Calculated properties

According to LDA, Sc2Co2MnFeGe4 (space group C222) (remark: not the ground state) has a magnetic moment of 0.16 μB/atom. According to PBEsol, InGeTe2 (space group R-3m) (-1.5% biaxial strain in the (0001) plane) (remark: without LO-TO splitting) has a top zone-centre optical mode of 150 cm⁻¹. According to r²SCAN, LaNiSi (space group I41md) has a cell volume per atom of 20.4 Å³/atom. At the PET-MAD-S 1.6 (machine-learned potential) level, Zr3TiV4Ge4 (space group I4mm) shows an elastic stiffness constant C11 of 282.1 GPa, an elastic stiffness constant C12 of 36.99 GPa, an elastic stiffness constant C13 of 78.78 GPa, an elastic stiffness constant C33 of 270.5 GPa and an elastic stiffness constant C44 of 78.42 GPa. According to r²SCAN, CaRh2AlSi (space group I4mm) (at 5 GPa) has an electronic DOS in a window of about ±0.2 eV centered on the Fermi energy of 0.403 states/eV per atom. According to LDA (VWN), Cu2Ag2Al (space group I4/mmm) has a calculated E_g of 0.00 eV. According to TM, TiNbN2 (space group Pmm2) has an electronic DOS in a window of about ±0.2 eV centered on the Fermi energy of 0.625 states/eV per atom and an average Fermi velocity of 2.785 10⁵ m/s. At the SCAN+rVV10 level, Rb2K3AgO2Te (space group Pmm2) shows a cell volume per atom of 30.9 Å³/atom. At the r2SCAN+SOC level, FeBe3 (space group P4/mmm) (+1.6% uniaxial strain along [110]) (remark: not the ground state) shows a magnetic moment of 0.00 μB/atom. At the r²SCAN level, Li3InAl2Te6 (space group I-4) shows a hole effective mass (harmonic mean over directions) of 0.476 m_e. At the PET-OMAD-S+D3(BJ) (machine-learned potential) level, CaAg2Te2 (space group P-3m1) shows a lowest zone-centre optic mode frequency (negative when imaginary) of 48.55 cm⁻¹. At the rSCAN level, Nb3MoCo2 (space group Fmm2) shows an electronic DOS in a window of about ±0.2 eV centered on the Fermi energy of 0.880 states/eV per atom. According to HSE06, MgZnHfTiN4 (space group P2/m) (+1.2% biaxial strain in the (001) plane) has a calculated E_g of 1.82 eV. According to DD-RSH-CAM, zinc-blende aluminium antimonide (at 3 GPa) has a calculated lowest direct bandgap of 2.445 eV. Experiment gives AlSb (F-43m) at ambient pressure a smallest direct gap of 2.39 eV (extrapolated to 0 K). According to optB88-vdW, ScAu5 (space group P4/mmm) (on the lattice of YAu5) has an electronic DOS in a window of about ±0.2 eV centered on the Fermi energy of 0.406 states/eV per atom. At the HSE06 level, ScTi3N4 (space group Cmmm) shows a cell volume per atom of 9.7 Å³/atom. According to HSE06, Ru3Rh2Ag (space group P3m1) (remark: doubtful: it includes the strain energy of another functional's geometry) has a formation enthalpy of 0.20 eV atom⁻¹. According to PET-OMAD-S+D3(BJ) (machine-learned potential), tetragonal lanthanum orthovanadate (space group I41/amd) (+1% uniaxial strain along [001]) has a cell volume per atom of 15.1 Å³/atom. In the lab, unstrained LaVO4 (P21/c) shows a volume of 13.91 Å³/atom (diffraction). According to PET-OMAD-S+D3(BJ) (machine-learned potential), ZnHfO3 (space group R3c) has an elastic stiffness constant C44 of 69.88 GPa, an ω_max(Γ) of the simulation cell of 754.0 cm⁻¹, a ν_VRH of 0.335, a polycrystalline P-wave velocity of 5.674 km/s, an aggregate shear-wave velocity V_S of 2.828 km/s and a Debye temperature derived from elastic moduli of 421.8 K. At the r²SCAN level, lanthanum yttriate (LaYO3) (space group P2/m) shows an average distance from La to its 7 nearest neighbors of 2.490 Å. According to HSE06, CdZn3S2Te2 (space group R3m) has a calculated E_g of 0.71 eV. At the r²SCAN level, dicobalt silicide (Co2Si) (space group Fm-3m) (-2% biaxial strain in the (001) plane) (remark: without LO-TO splitting) shows a top zone-centre optical mode of 449 cm⁻¹. At the PBEsol level, Sr2AuCu (space group Fm-3m) (remark: without LO-TO splitting) shows a top zone-centre optical mode of 134 cm⁻¹. According to r2SCAN+D4, CdSiN2 (space group I-42d) has a lowest zone-centre optic mode frequency (negative when imaginary) of 127.9 cm⁻¹, a mean clamped-ion dielectric constant of 5.325, a long-wavelength refractive index n_∞ averaged over polarisation directions of 2.308 and a birefringence (n_e − n_o) of -0.062. At the SCAN+rVV10 level, Nb2Se3Te (space group P-6m2) shows an electronic DOS in a window of about ±0.4 eV centered on the Fermi energy of 0.770 states/eV per atom. According to AM05, Hf2FeCoAl8 (space group I4/mmm) has a cell volume per atom of 14.9 Å³/atom. According to r²SCAN, Al2B3P4Sb (space group R3m) (on the lattice of Al2B3P4As) has a calculated lowest direct bandgap of 1.403 eV. According to PBEsol, B3N2As (space group P3m1) (at 8 GPa) has a ρλ along the c-axis of 22.86 10⁻¹⁶ Ω m². At the HISS+SOC level, Mg2ScPd2 (space group C2/m) (+1.6% uniaxial strain along [001], other dimensions held) (remark: doubtful: it relaxed to a cell whose proportions differ from the given one's by over 8%) shows a calculated E_g of 0.00 eV. At the mBEEF level, InAlPSb (space group P2221) shows a calculated lowest direct bandgap of 0.771 eV. According to optB88-vdW, W2S (space group P4/nmm) has a cell volume per atom of 16.7 Å³/atom. At the r²SCAN level, FeAlGe (space group P4/nmm) (+2.25% shear strain between [110] and [001]) shows an average distance from each atom to its closest neighbor of 2.434 Å, a shortest Fe–neighbor distance in the first coordination shell of 2.419 Å and a d_max from Fe to its first coordination shell of 2.796 Å.